Simulation summary

Calculations on Zn_Al (site 2 of 4) in triclinic GaAl₂P₃ [P1, #1] (site fraction 1/8) with PW91 (remark: doubtful: it includes the strain energy of another functional's geometry) yield an energy of substitution of 1.53 eV.

With MACE-MPA-0 (machine-learned potential), we obtain for Al_Si in rhombohedral WSiC₂ [R3m, #160] (site fraction 1/7) an energy of substitution of 0.37 eV.

With DFT (PBE), we obtain for trigonal CdZnSeTe [P3m1, #156] an a of 4.350 Å, a unit-cell parameter c of 7.255 Å, a density of 5.368 g/cm3, a mean NN distance of 2.638 Å and a shortest interatomic contact of 2.606 Å.

Calculations on the (112̄0) surface of hexagonal Ni₃Ge₂ [P6̄m2, #187] (7.7 Å thin film) with DFT (PBEsol) yield a work function Φ of 4.91 eV.

Calculations on the (110) surface of rock-salt PbTe (18.6 Å thin film) with PW91 (remark: doubtful: it includes the strain energy of another functional's geometry) yield a surface formation energy of 0.26 J/m².

With r2SCAN meta-GGA, we obtain for Cs2ZrI6 [Fm-3m] an a of 11.82 Å, a density of 4.497 g/cm3, a mean NN distance of 3.165 Å and a shortest interatomic contact of 2.874 Å. In the lab, it shows a = 11.613 Å (K2PtCl6 type).

Calculations on the (110) surface of half-Heusler ZrCoSb [F4̄3m, #216] (8.6 Å thin film) with r2SCAN meta-GGA yield an ionization potential of 4.05 eV.

Calculations on a two-dimensional crystal of monoclinic As₂Se₃ [C2/m, #12] (layer count 2) with PBE+rVV10L yield an E_vac − E_CBM of 4.45 eV.

Calculations on the (001) surface of GeSiO4 [P21/c] (4.7 Å film) with DFT (PBEsol) (remark: doubtful) yield a surface formation energy of 1.08 J/m².

With revPBE, we obtain for neutral Oᵢ in monoclinic Si₁₁C [Cm, #8] (supercell of 36 atoms, under silicon-rich conditions) (remark: doubtful: it includes the strain energy of another functional's geometry) an energy of formation of -2.07 eV.

With DFT-LDA, we obtain for a neutral Se vacancy (site 6 of 6) in W3MoS2Se6 [P3m1] (36-atom cell, from the pure elements) (remark: doubtful: it includes the strain energy of another functional's geometry) an energy of formation of 3.04 eV.

With LAK, we obtain for monoclinic InSe a calculated bandgap energy of 1.24 eV. As measured, InSe (γ, R3m) has a band gap of 1.26 eV (single crystal, 300 K, direct).

With DFT (PBE), we obtain for a two-dimensional crystal of CaMg₂I₆ an ionization potential of 6.24 eV.

Calculations on NaLiTa2O6 [R3] with DFT-LDA (remark: doubtful: it includes the strain energy of another functional's geometry) yield a formation enthalpy of -2.98 eV atom⁻¹.

With DFT (PBEsol), we obtain for the (112̄0) surface of trigonal SnGe₂SeTe₂ [P3m1, #156] (8.5 Å thin film) an E_vac − E_CBM of 4.08 eV.

Calculations on a two-dimensional crystal of monoclinic GeBiSbTe₄ [Pm, #6] (layer number N = 1) with DFT (PBE) (remark: doubtful) yield an ionization potential of 4.95 eV.

Calculations on trigonal Mg₆S₄TeSe [P3, #143] with DFT (PBE) yield a CBM effective mass of 0.25 m_e.

With r2SCAN meta-GGA, we obtain for α-Ga2O3 [R-3c] an incompressibility of 235 GPa. Experimentally, it has a bulk modulus of 220 GPa (powder, synchrotron X-ray diffraction in a diamond-anvil cell).

Calculations on face-centered cubic Pd with LDA (VWN) (remark: doubtful) yield an electronic density of states near the Fermi level (within about 0.4 eV) of 1.612 states/eV per atom.

With PW91, we obtain for the (11-20) surface of HgZnSe2 [P3m1] (8.3 Å film) (remark: doubtful: it includes the strain energy of another functional's geometry) a surface formation energy of 0.12 J/m².

Calculations on tetragonal ZrTa₂HfN₂ [P4mm, #99] with DFT (PBE) yield an electronic density of states near the Fermi level (within about 0.4 eV) of 0.535 states/eV per atom.

Calculations on a two-dimensional crystal of monoclinic SnGeSe₂ [P2₁/m, #11] (layer count 3) with SCAN yield a calculated minimum direct band gap of 1.063 eV.

With r2SCAN meta-GGA, we obtain for neutral V_K in hexagonal KMo₃Se₃ [P6₃/m, #176] (28-site supercell) a mean radial displacement of the defect's first coordination shell (positive outward) of 0.005 Å and a maximum change in position of a host atom of 0.023 Å.

Calculations on C_N (next to 3 Mn and 3 Mo) in trigonal MgMnMo₂N₄ [P3̄m1, #164] (doped with 25% carbon) with HSE06 hybrid DFT yield a net μ_spin per cell of 4 μB and a highest spin moment of any atom of 3.579 μB.